Computed values

According to GGA-PBE, a sheet of HfSnSe2Te2 has an electronic density of states near the Fermi level (within about 0.2 eV) of 0.259 states/eV per atom. According to GGA-PBE, monoclinic Mg₇Ni₈Al₃ (No. 12) has a heat of formation of -0.3 eV per atom. In experiments on unstrained LaAlO3 (Pm-3m), the volume is 11.08 Å³/atom (diffraction). At the GGA-PBE level, cubic LaAlO3 (Pm-3m) (+2% biaxial strain in the (001) plane) shows a volume per atom of 11 Å³/atom. According to rev-vdW-DF2, NbMoN2 (Pnnm) has a theoretical bandgap of 0.0 eV.